* Mg2Ga2O5 in C2/m, temperature: 300: Boltzmann equation in r2SCAN lattice thermal conductivity (κxx + κyy + κzz)/3 at room temperature (r2SCAN, BTE) 14.89 W/(m K), mean relative phonon linewidth at room temperature (BTE, r2SCAN) 1.19 %, fractional contribution of intermode tunnelling to κph at room temperature from the phonon Boltzmann equation in r2SCAN 3.67 %
* cesium mercury antimonide (CsHgSb) in #61: r2SCAN magnetization M 0.00 μB/atom
* Bi2Nb3Te5 in I-43m, temperature: 600, bands: hse06, carriers: electrons, doping: 19: AMSET without the carriers' screening of phonons (r2SCAN's bands fitted to HSE06's, with spin-orbit coupling) thermoelectric power from AMSET for 10¹⁹ electrons/cm³ at 600 K -496 μV/K, peak n-type thermoelectric power factor S²σ at 600 K from AMSET 10.2 μW/(cm K²), n-type PF_max at 600 K (AMSET, best axis) 10.2 μW/(cm K²), AMSET peak σS² along the most favourable axis divided by σS² along the least favourable axis at equal n-type doping and 600 K 1.0, peak dimensionless figure of merit for electron carriers at 600 K with an assumed phonon thermal conductivity κph 0.56
* Fe3Co2Ir3 intermetallic in #99, (101) facet: r2SCAN surface formation energy 2.74 J m⁻²
* mercurous tungstate in #15: r2SCAN+U mass per unit volume 9.40 g/cm^3, energy relative to competing phases -28 meV atom⁻¹
* BaNi4 in P-3, (0001) surface: PBEsol surface formation energy 0.30 J m⁻²
* NaLa2Ga3GeAs4O2 in #11: HSE06 theoretical band gap Eg 0.75 eV
* scandium palladium lead germanide (Sc2Pd4PbGe) in #123, spin-orbit: if heavy: Eliashberg theory (on r2SCAN's linear response, with PBEsol's spin-orbit correction) clean-limit coherence length (r2SCAN, with any SOC correction) 96 nm, relative spread of the superconducting gap over the Fermi surface (r2SCAN, with any SOC correction) 49 %, product λ⟨ω²⟩ of EPC constant and mean square phonon frequency in r2SCAN, with any SOC correction 82 meV²
* MoTe2 in R3m: HSE06+D3 theoretical band gap Eg 0.92 eV; vs observed: MoTe2 (2H, P63/mmc): band gap = 0.88 eV (300 K, infrared measurement at ambient conditions)
* delafossite LuAgO2: r2SCAN shear elastic modulus 34 GPa, tensile modulus 92 GPa
* copper beryllium telluride (Cu2Be13Te14) in #6: r2SCAN magnetization M 0.00 μB/atom
* calcium gallium titanium nitride (CaGaTiN3) in #9: r2SCAN mass per unit volume 4.10 g/cm^3, energy relative to competing phases 51 meV atom⁻¹, E_coh per atom 5.26 eV/atom